Calculated properties

| Compound | Symmetry | System | Method | Volume [Å³ per atom] | lab value |
|---|---|---|---|---|---|
| orthorhombic VTiTaGe3 | #44 | at p = 15 GPa | r2SCAN | 15.5 | - |
| rhombohedral Ba3Sc4O9 | #148 | -3% biaxial strain parallel to (0001) | rigid-ion Morse (force field) | 13.9 | - |
| tetragonal Pd2AuTl | #131 | at p = 4 GPa | PBEsol | 16.5 | - |
| monoclinic HfMoZr4N6 | #6 | - | PBEsol | 11.4 | - |
| cubic RuFeCoGa | #216 | - | MACE-MPA-0 (machine-learned potential) | 12.9 | - |
| triclinic C19H15NO6S4 | #2 | - | rVV10 | 10.8 | volume 11.40 Å³/atom (300 K, diffraction) |
| tetragonal InHBr2 | #140 | - | PBEsol | 25.8 | - |
| V5Co7 | C2/m | - | PBEsol | 11.0 | - |
| tetragonal Ba2Cu2BiSb | #115 | - | SevenNet-0 (machine-learned potential) | 30.8 | - |
| ZnSc2O | R-3m | - | r2SCAN | 15.2 | - |
| monoclinic Ca3In2Ge4 | #12 | - | PBEsol | 23.5 | - |
| triclinic C22H10Cl4N2 | #2 | at p = 6 GPa | r²SCAN+D3(BJ) | 9.7 | C22H10Cl4N2 (P-1) at ambient pressure: volume 12.57 Å³/atom (174 K, diffraction) |
| rhombohedral CaAgTeI | #166 | - | r²SCAN+D3(BJ) | 32.2 | - |
| rhombohedral SbGaSeTe2 | #160 | at p = 1 GPa | r²SCAN+D3(BJ) | 27.2 | - |
| tetragonal ordered Cd0.25Hg0.75S | #121 | - | SOGGA | 25.0 | - |
| monoclinic BaBiAlS4 | #12 | - | PBEsol | 27.7 | - |
| La2Rh2PdSn3 | Amm2 | - | PET-MAD-S 1.6 (machine-learned potential) | 23.4 | - |
| B19 TiAu | #51 | at p = 10 GPa | PBEsol | 15.3 | TiAu (Pm-3m) at ambient pressure: volume 17.23 Å³/atom (diffraction) |
| MgScNO | Pbcm | at 4.5 GPa | PBEsol | 11.9 | - |
| Cs2NbBr2I4 | I4/mmm | - | vdW-DF3-opt2 | 38.6 | - |
| orthorhombic WTi2IrO8 | #35 | - | PET-OMAD-S (machine-learned potential) | 10.7 | - |
| TiZrBi | P4/nmm | - | HSE06 | 22.2 | - |
| orthorhombic SrSnO3 (strontium stannate) | #74 | -1% biaxial strain parallel to (100) | r2SCAN | 13.2 | unstrained SrSnO3 (Pnma): volume 13.13 Å³/atom (diffraction) |
| Ta2SnS4Te2 | P3m1 | - | r²SCAN+D3(BJ) | 22.8 | - |